Simulation summary

Within PET-OMat-S (machine-learned potential), orthorhombic In₄PAs₃ (Pmm2, orthorhombic) (+2.4% equibiaxial strain in (001)) is found to have an energy relative to the unstrained structure of 7.156 meV per atom and a half-trace of the in-plane stress tensor (compression negative) of 1.628 GPa.
orthorhombic GaAl₂NSb₂ (Imm2, orthorhombic) was studied in PET-OMAD-S (machine-learned potential), where its heat of formation equals -0.20 eV/atom.
Within revPBE, tetragonal BaPbZr₂O₆ (P4/mmm, tetragonal) (under uniaxial strain of -3% in the [110] direction) is found to have a directional harmonic mean hole mass ⟨1/mh*⟩⁻¹ of 1.587 mₑ, an energy relative to the unstrained structure of 8.944 meV per atom and an applied uniaxial stress (σ > 0 for tension) of -6.277 GPa.
Ruddlesden–Popper Li₂SrNb₂O₇ (I4/mmm, tetragonal) was studied in PBE, where its length of lattice vector a equals 3.979 Å, its c-axis lattice parameter equals 18.35 Å, its calculated density equals 4.564 g/cm³ and its average nearest-neighbor distance ⟨dNN⟩ equals 2.046 Å. Experimentally, it has a = 3.958, c = 18.011 Å (diffraction).
Within PBEsol, rhombohedral Al₈P₃As₅ (R3m, rhombohedral) is found to have a V/N of 22.0 Å³ per atom.
Within PBEsol, cubic dilithium tungstate (Fd3̄m, cubic) is found to have a calculated energy band gap of 4.70 eV. Experimentally, Li2WO4 (R-3) has an optical gap of 3.5 eV (indirect allowed Tauc fit, UV-Vis Kubelka-Munk Tauc plot).
monoclinic SnCd₃Se₃Te (Pm, monoclinic) (at the lattice parameters of SnGe₃Se₃Te) was studied in LDA, where its DOS within ~0.2 eV of EF equals 0.189 states/eV per atom.
Within PBEsol, rhombohedral CaPtZnGa (R3m, rhombohedral) (at the lattice parameters of SrPtZnGa) is found to have a DOS within ~0.2 eV of EF of 0.471 states/eV per atom and a ⟨vF⟩ of 5.935 10⁵ m/s.
orthorhombic Li₂Ga (Cmcm, orthorhombic) (+1% equibiaxial strain in (010)) was studied in SCAN, where its calculated energy band gap equals 0.00 eV.
Within PBE+rVV10L, triclinic copper(II) metavanadate (P1̄, triclinic) (+1.5% equibiaxial strain in (010)) is found to have a net magnetization of 0.11 μB per atom.
6H-carborundum (under uniaxial strain of -1.5% in the [0001] direction) was studied in HSE06, where its calculated minimum direct band gap equals 4.164 eV. Experiment gives unstrained SiC (3C, F-43m) a smallest direct gap of 6.0 eV (298 K).
Within rev-vdW-DF2, 1T-platinum(IV) selenide (pressure: 2 GPa) is found to have a DOS within ~0.2 eV of EF of 0.242 states/eV per atom.